Simulation summary

Compound  Space group  Theory  Remark  Enthalpy of formation [eV/atom]  observed
Ti₃Se (titanium selenide)  R3̄c, rhombohedral  DFT-LDA  -  -0.3  -
RuCu₂Al intermetallic  F4̄3m, cubic  TPSS  -  -0.2  -
LaAl₃ intermetallic  Pmmn, orthorhombic  rev-vdW-DF2  doubtful: it includes the strain energy of another functional's geometry  -0.4  LaAl3 (P63/mmc): formation enthalpy = -176 kJ/mol (powder, direct calorimetry)
TaNi2In  Fm-3m  HSE06 hybrid DFT  -  -0.2  -
HgPbS₃SeSn₂  Pm, monoclinic  PET-OMAD-S (machine-learned potential)  -  -0.4  -
CdZnS₂ (cadmium zinc sulfide)  I4̄2d, tetragonal  vdW-DF-cx  doubtful: it includes the strain energy of another functional's geometry  -0.8  -
Ga4N3As  Pmm2  DFT-LDA  doubtful: it includes the strain energy of another functional's geometry  -0.5  -
AsMg₄N₆P  Cm, monoclinic  rVV10  doubtful: it includes the strain energy of another functional's geometry  -0.8  -